Computed values

formula  symmetry  case  theory  result  measured
Mn2AlB2 MAB phase  Cmmm  -  PBE  lattice constant a 2.891 Å; lattice constant b 11.08 Å; lattice constant c 2.829 Å  a = 2.923, b = 11.07, c = 2.899 Å (powder X-ray diffraction, on the paper's own axes)
MgYAg  P31m  -  r2SCAN  lattice constant a 7.706 Å; lattice constant c 4.106 Å  -
Ag$_{2}$GeS$_{3}$  Cm, No. 8  -  PBEsol  lattice constant a 6.896 Å; lattice constant b 11.67 Å; lattice constant c 6.428 Å  -
ZnHfO$_{3}$  R3c, No. 161  -  PBEsol  lattice constant a 5.264 Å; lattice constant c 14.27 Å; density 8.492 g/cm³; mean distance to the nearest neighbour 2.003 Å; mean distance from Hf to its 6 nearest neighbours 2.079 Å  -
orthorhombic tin monosulfide  Pnma, No. 62  -  PBE  lattice constant a 11.46 Å; lattice constant b 4.018 Å; lattice constant c 4.439 Å; density 4.897 g/cm³; mean distance to the nearest neighbour 2.650 Å; shortest distance between two atoms 2.650 Å  a = 11.19, b = 3.98, c = 4.33 Å (295 K, synchrotron powder XRD, on the paper's own axes), density 5.2 g/cm³ (orthorhombic)
W$_{6}$Re  C2/m, No. 12  vanadium substitutional on W (next to 2 Re and 6 W), 4.17% V substitution  r2SCAN  lattice constant a 18.08 Å; lattice constant b 4.453 Å; lattice constant c 2.734 Å; mean distance from the doped site to its 8 nearest neighbours 2.705 Å; change in volume per atom -0.636 %  -
W2MoSi6  C222  V substituting for Mo, 1 in 4  r2SCAN  lattice constant a 4.581 Å; lattice constant b 7.947 Å; lattice constant c 6.555 Å; mean distance from the doped site to its 10 nearest neighbours 2.575 Å; change in volume per atom -0.503 %  -
W$_{2}$Se$_{3}$Te  P3m1, No. 156  point defect Sb$_{\mathrm{Te}}$, 1 out of 4  PBE+D3(BJ)  lattice constant a 3.325 Å; lattice constant c 13.04 Å; mean distance from the doped site to its 3 nearest neighbours 2.780 Å; change in volume per atom -0.414 %  -
NiAs-type IrSn  P6$_{3}$/mmc, No. 194  -  PBEsol  lattice constant a 3.984 Å; lattice constant c 5.592 Å; density 13.43 g/cm³; mean distance to the nearest neighbour 2.692 Å; shortest distance between two atoms 2.692 Å  a = 3.988, c = 5.567 Å (NiAs type, 298 K)
aluminum vanadate  P6$_{3}$mc, No. 186  point defect Pb$_{\mathrm{Al}}$, 1 out of 6  PBE  lattice constant a 5.699 Å; lattice constant c 9.508 Å; mean distance from the doped site to its 4 nearest neighbours 2.198 Å; change in volume per atom 3.770 %  -
In$_{2}$BAlN$_{4}$  I-4, No. 82  -  PBEsol  lattice constant a 4.562 Å; lattice constant c 8.536 Å; density 6.047 g/cm³; mean distance to the nearest neighbour 1.782 Å; shortest distance between two atoms 1.606 Å  -
WVS₃Se  P3m1, trigonal  Te atom occupying a Se lattice site (Te_Se), 1 in 4  PBE+D3(BJ)  lattice constant a 3.186 Å; lattice constant c 12.25 Å; mean distance from the doped site to its 3 nearest neighbours 2.674 Å; change in volume per atom 1.715 %  -
SnSi$_{7}$C$_{8}$  Cm, No. 8  point defect N$_{\mathrm{C}}$ (site 5 of 8), 6.25% N substitution  r2SCAN  lattice constant a 21.20 Å; lattice constant b 3.135 Å; lattice constant c 5.446 Å; mean distance from the doped site to its 4 nearest neighbours 1.980 Å; change in volume per atom -0.315 %  -
Ag$_{3}$Cu$_{2}$In  P-6m2, No. 187  -  r2SCAN  lattice constant a 2.936 Å; lattice constant c 13.24 Å  -
InGaSe$_{2}$  P3m1, No. 156  point defect Fe$_{\mathrm{Ga}}$ (site 1 of 2), 1 out of 8  r2SCAN+D3(BJ)  lattice constant a 3.895 Å; lattice constant c 16.33 Å; mean distance from the doped site to its 4 nearest neighbours 2.490 Å; change in volume per atom -0.307 %  -
Ta$_{2}$Nb$_{3}$VN$_{6}$  P3m1, No. 156  point defect O$_{\mathrm{N}}$ (site 6 of 6), 5.56% O substitution  r2SCAN  lattice constant a 2.922 Å; lattice constant c 17.07 Å; mean distance from the doped site to its 6 nearest neighbours 2.206 Å; change in volume per atom 0.143 %  -
In$_{8}$P$_{3}$As$_{5}$  P2, No. 3  -  r2SCAN  lattice constant a 8.537 Å; lattice constant b 6.025 Å; lattice constant c 9.533 Å; β of the conventional cell 116.6 °  -
9R lithium  R-3m, No. 166  -  PBEsol  lattice constant a 3.054 Å; lattice constant c 22.73 Å  a = 3.101, c = 22.765 Å (20 K, diffraction)
IrPdGe  P4/nmm, No. 129  point defect Ga$_{\mathrm{Ge}}$, 1 out of 8  r2SCAN  lattice constant a 3.899 Å; lattice constant c 6.231 Å; mean distance from the doped site to its 5 nearest neighbours 2.504 Å; change in volume per atom 0.002 %  -
δ-AuSn  -  -  r2SCAN  lattice constant a 4.360 Å; lattice constant c 5.598 Å  a = 4.322, c = 5.523 Å (hP4)
GaAlO$_{3}$  Cm, No. 8  -  PBEsol  lattice constant a 12.05 Å; lattice constant b 2.978 Å; lattice constant c 5.715 Å  -
dihafnium sulfide  P6$_{3}$/mmc, No. 194  point defect Se$_{\mathrm{S}}$, 1 out of 8  PBE  lattice constant a 3.394 Å; lattice constant c 11.89 Å; mean distance from the doped site to its 6 nearest neighbours 2.703 Å; change in volume per atom 0.980 %  -
ThNi$_{2}$B$_{2}$C  I4/mmm, No. 139  -  r2SCAN  lattice constant a 3.688 Å; lattice constant c 10.11 Å  a = 3.7, c = 10.19 Å (polycrystal, powder X-ray diffraction)
3C-silicon carbide  F-43m, No. 216  -  PBE  lattice constant a 4.379 Å; density 3.171 g/cm³; mean distance to the nearest neighbour 1.896 Å; mean distance from Si to its 4 nearest neighbours 1.896 Å  a = 4.36 Å (3C, 300 K), density 3.15 g/cm³ (beta, single crystal)
Ga$_{4}$AsP$_{3}$  P-43m, No. 215  point defect Sb$_{\mathrm{As}}$, 1 out of 4  PBEsol  lattice constant a 5.521 Å; mean distance from the doped site to its 4 nearest neighbours 2.556 Å; change in volume per atom 1.548 %  -
Ga$_{5}$AlN$_{6}$  Cm, No. 8  -  PBEsol  lattice constant a 11.68 Å; lattice constant b 3.170 Å; lattice constant c 7.529 Å; density 5.674 g/cm³; mean distance to the nearest neighbour 1.927 Å; β of the conventional cell 105.2 °  -
pyrite-type palladium diselenide  -  point defect Cl$_{\mathrm{Se}}$, 12.5% Cl substitution  PBE  lattice constant a 6.261 Å; mean distance from the doped site to its 4 nearest neighbours 2.723 Å; change in volume per atom -0.433 %  -
Zn$_{2}$SO  Cm, No. 8  -  PBEsol  lattice constant a 6.105 Å; lattice constant b 10.43 Å; lattice constant c 5.704 Å; density 4.904 g/cm³; mean distance to the nearest neighbour 2.063 Å; β of the conventional cell 90.00 °  -
Al2O3  -  (0001) film, about 9 Å thick  PBEsol  lattice constant a 4.780 Å; mean distance to the nearest neighbour 1.798 Å; height between the outermost atoms 6.677 Å  -
GeSiO4  Cmmm  -  PBEsol  lattice constant a 6.064 Å; lattice constant b 6.130 Å; lattice constant c 2.782 Å; density 5.290 g/cm³; mean distance to the nearest neighbour 1.808 Å; shortest distance between two atoms 1.797 Å  -
Cd$_{2}$SeS  P-4m2, No. 115  -  PBEsol  lattice constant a 4.219 Å; lattice constant c 17.84 Å  -
rhombohedral germanium selenide  R3m, No. 160  -  rev-vdW-DF2  lattice constant a 3.962 Å; lattice constant c 10.20 Å  c = 10.01 Å (powder XRD)